Crystal & Space group & System & Theory & Remark & Result & measured \\
\hline
Sr3Ga3Ge2TaO14 & P321 & +1% biaxial strain in the (0001) plane & GGA-PBEsol & doubtful & hole mass (harmonic mean over directions) 3.044 m_e & - \\
CaSc2TiP4 & P2/m & - & SCAN+rVV10 & - & density of states within about 0.2 eV of the Fermi level 0.155 states/eV per atom & - \\
Zr6RuSi2 & P-62m & - & HSE & - & bulk modulus 131 GPa & - \\
PtAuO2 & P2/m & -2% uniaxial strain along [001] & r²SCAN & - & longest distance from Au to its first shell of neighbours 3.344 Å; mean transverse strain 1.020 % & - \\
Sc5Ru4In & #123 & - & HSEsol+SOC & - & density of states within about 0.2 eV of the Fermi level 0.413 states/eV per atom & - \\
Rb2PdBrCl2I & #38 & - & HSE & - & mean electron effective mass 0.78 electron masses & - \\
TaVAl6 & Amm2 & - & PET-OMAD-S (machine-learned potential) & - & shear modulus (Hill average) 89.72 GPa; Young's modulus (Hill average) 217.7 GPa; highest zone-centre vibration of the computed cell 403.6 cm⁻¹; energy relative to the P4/mmm order -0.124 meV/atom; Poisson's ratio (Hill average) 0.213; longitudinal speed of sound in a polycrystal 6.731 km/s & - \\
Fe9Mo3Co2 & #38 & P = 5 GPa & EAM (force field) & - & volume 12 Å³ per atom & - \\
Ag8Co & #139 & - & HSE12 & not the ground state & net magnetic moment 0.2 μB per atom & - \\
Ir4AgCu & #38 & - & HISS & - & calculated band gap 0.0 eV & - \\
FrAgSnCl2F4 & #5 & ε_biax = +1.6% in the (001) plane, all other strains zero & r²SCAN & - & mean electron effective mass 0.62 electron masses & - \\
Nb2CrRu & Fm-3m & - & r²SCAN & - & density of states within about 0.2 eV of the Fermi level 0.404 states/eV per atom & - \\
C2H14F4O5SZr & P-1 & - & rVV10 & - & volume 9 Å³ per atom & volume 9.93 Å³/atom (293 K, diffraction) \\
V3Re4 & #148 & - & r²SCAN & - & volume 14 Å³ per atom & - \\
BaEuAg2Cu2Ge4 & #21 & - & HSE & - & net magnetic moment 0.7 μB per atom & - \\
Cu9In2Ge & P4/mmm & +2% biaxial strain in the (110) plane & DFT-LDA & - & calculated band gap 0.0 eV & - \\
CdZn2S3 & P3m1 & - & GGA-PBEsol & - & static dielectric constant 10 & - \\
Pd2Ge & #194 & - & PET-OMat-S (machine-learned potential) & - & formation energy -0.4 eV per atom & - \\
Np2Te5 & #137 & +1.5% strain along the [110] axis, no transverse cell relaxation & r²SCAN & - & density of states within about 0.4 eV of the Fermi level 0.905 states/eV per atom; spin polarisation near the Fermi level 50.90 %; largest spin moment on one atom 3.674 μB; energy relative to the unstrained cell 1.720 meV/atom; uniaxial stress, positive in tension 1.133 GPa & - \\
CoNi & #164 & - & EAM (force field) & - & volume 11 Å³ per atom & - \\
PdN2F14 & #87 & ε_biax = +4.5% in the (001) plane, all other strains zero & PET-OMAD-S+D3(BJ) (machine-learned potential) & - & energy relative to the unstrained cell 4.321 meV/atom; mean in-plane stress, positive in tension 0.982 GPa & - \\
Cd5Hg2Te7 & #160 & - & PET-OMat-S (machine-learned potential) & - & formation energy -0.4 eV per atom & - \\
W2Mo2S2Te5Se & #8 & +1.5% (001) biaxial strain & CHGNet 0.3.0+D3(BJ) (machine-learned potential) & - & volume 23 Å³ per atom & - \\
MoRu5 & #65 & P = 6 GPa & r²SCAN & - & lattice constant a 3.789 Å; lattice constant b 11.44 Å; lattice constant c 3.787 Å; density 12.16 g/cm³; mean distance to the nearest neighbour 2.661 Å; shortest distance from Ru to its first shell of neighbours 2.649 Å & - \\